Computed values

Calculations on C5H10N2O6 in P21 (at 6 GPa) with CHGNet 0.3.0+D3(BJ) (machine-learned potential) yield a min. optical phonon freq. at Γ (imag. as negative) of 55.38 1/cm.

With DFT-r2SCAN, we obtain for Cr₅NiS₈ in P2/m, #10 a mean atomic volume of 17 Å^3/atom.

With vdW-DF2, we obtain for BaMn₂Ge₂ in I4/mmm, #139 (magnetic ordering: ferromagnetic) an E_form of -0.3 eV atom⁻¹.

With DFT-r2SCAN, we obtain for Mg₅HgS₄Se₂ in P3m1, #156 a theoretical direct band gap of 1.653 eV.

With DFT-PBEsol, we obtain for AgCuHgPbS₄ in I4̄, #82 an E_form of -0.2 eV atom⁻¹.

With AM05, we obtain for NaTiS₂ (sodium titanium disulfide) in P3̄m1, #164 a mean atomic volume of 18 Å^3/atom. In the lab, NaTiS2 (R-3m) shows a volume of 17.87 Å³/atom (diffraction).

With PET-OMat-S (machine-learned potential), we obtain for ordered Cd₀.₅Hg₀.₅BeSe₂ in I4̄2m, #121 a VRH shear modulus G of 25.92 GPa, a polycrystalline Young's modulus (Hill) of 67.29 GPa, an elastic stiffness c11 of 74.95 GPa, an elastic stiffness c12 of 40.58 GPa, an elastic stiffness c13 of 45.47 GPa and an elastic stiffness c33 of 90.18 GPa.

Calculations on C₅FeSe₅ in C2/c, #15 (biaxial ε_∥ = -1%, (100) plane) with DD-RSH-CAM yield a theoretical band gap of 2.7 eV.

With WC, we obtain for Cu₂CoSnS₄ (copper cobalt tin sulfide) in Fmm2, #42 a largest on-site spin moment of 1.805 Bohr magnetons.

With DFT-r2SCAN, we obtain for VPd₂Cu in Fmmm, #69 an a of 5.448 Å, a cell length b of 5.451 Å, a unit-cell parameter c of 7.448 Å, a density ρ of 9.829 g/cc and an average nearest-neighbour interatomic distance of 2.679 Å.

With DFT-r2SCAN, we obtain for Sc₃Ga₂Al₃P₈ in Cmm2, #35 a maximum distance from Al to its first-shell neighbors of 2.386 Å.

With DFT-PBEsol, we obtain for VPd7Ge2 in I4/mmm an E_form of -0.4 eV atom⁻¹.